Computed values

tetragonal TaRu5Si4 (P4/mmm), under 2 GPa pressure by DFT (PBEsol) → electronic density of states near the Fermi level (within about 0.2 eV) 0.360 states/eV per atom
tetragonal TaPd (P4/nmm), (001) plane strained biaxially by -3% by EAM (force field) (remark: doubtful: it relaxed to a cell whose proportions differ from the given one's by over 8%; without LO-TO splitting) → highest optical phonon frequency at Γ 175 cm⁻¹
tetragonal WRu2Ni (P4/mmm), uniaxially strained by +2% along [001] by optB86b-vdW → electronic density of states near the Fermi level (within about 0.2 eV) 0.659 states/eV per atom, mean magnitude of the group velocity on the Fermi surface 4.265 10⁵ m/s, E(ε) − E(0) 3.900 meV/atom, σ (uniaxial, tension positive) 4.937 GPa
orthorhombic KBeBr3 (Cmc21) by HSE06 hybrid DFT → mass per unit volume 2.930 g/cm³, average nearest-neighbour interatomic distance 2.407 Å, a-axis length 7.307 Å, b 14.80 Å, c lattice constant 6.031 Å, mean separation ⟨d⟩ between potassium and its 8 closest neighbors 3.599 Å
β-bismuth orthotantalate by r2SCAN meta-GGA → theoretical bandgap 3.38 eV [observed: band gap = 2.77 eV (powder, UV-visible diffuse reflectance)]
anatase titanium(IV) oxide (I41/amd), (001) plane strained biaxially by +0.8% by DFT (PBEsol) → (001) out-of-plane strain -1.186 %
tetragonal YTiCu (P4/nmm), cell parameters taken from YScCu by r2SCAN+D3(BJ) → magnetization M 0.13 μB/atom
SnPS3 (R-3) by DD-r2SCANH → theoretical direct band gap 2.668 eV
ScIrCu (Cmcm) by DFT (PBEsol) → electronic density of states near the Fermi level (within about 0.2 eV) 0.521 states/eV per atom, Hill-averaged shear modulus G_H 55.26 GPa, VRH-averaged elastic modulus E 148.6 GPa, Poisson's ratio from the Hill-averaged bulk and shear moduli 0.345, polycrystalline longitudinal sound velocity 4.687 km s⁻¹, isotropic aggregate V_S 2.280 km s⁻¹
orthorhombic MgSnAsP (I212121), cell parameters taken from MgGeAsP by r2SCAN meta-GGA → static relative permittivity 10.5
TaCo2In (Fm-3m), on the lattice of TaRu2In by HSE12s → magnetization M 0.73 μB/atom
rhombohedral CdGeIn4O8 (R3m) by HSE06 hybrid DFT → theoretical bandgap 1.03 eV
Cs2K2Cd4AsP3 (Cm), at 2 GPa by r2SCAN meta-GGA → V/N 28.9 A^3/atom
MnP-type nickel monogermanide by HSE06 hybrid DFT → electronic density of states near the Fermi level (within about 0.4 eV) 0.207 states/eV per atom
cubic ScFe (Pm-3m) by DFT (PBEsol) → magnetization M 0.37 μB/atom
rhombohedral NaScCuAgCl6 (R3) by MACE-MPA-0 (machine-learned potential) → compression modulus 25 GPa
cubic NaScRuH6 (F-43m), cell parameters taken from NaYRuH6 by r2SCAN+SOC → theoretical direct band gap 2.610 eV
trigonal Pd2Tl3 (P-3m1) by vdW-DF → frequency of the lowest Γ-point optical mode (negative values denote imaginary frequencies) 50.61 cm⁻¹
Mo6SiAs (Pm-3) by r2SCAN-L → formation enthalpy -0.13 eV per atom
triclinic Sn3As2SeS5 (P1), (010) plane strained biaxially by +1% by DFT (PBEsol) → frequency of the lowest Γ-point optical mode (negative values denote imaginary frequencies) 36.38 cm⁻¹
orthorhombic W4Si3Ge5 (Imm2) by r2SCAN meta-GGA → mean separation ⟨d⟩ between germanium and its 10 closest neighbors 2.688 Å
Bi4Se3O4 (Amm2), -2.4% biaxial strain in the (010) plane by r2SCAN meta-GGA → E(ε) − E(0) 8.766 meV/atom, mean in-plane stress σ_∥ (positive = tensile) -3.037 GPa
trigonal silver aluminum diselenide (P3m1), uniaxially strained by +0.5% along [1-100] by r2SCAN meta-GGA → E(ε) − E(0) 0.121 meV/atom, σ (uniaxial, tension positive) 0.400 GPa
HfGaAl2 (P4/mmm) by SG4 → formation enthalpy -0.40 eV per atom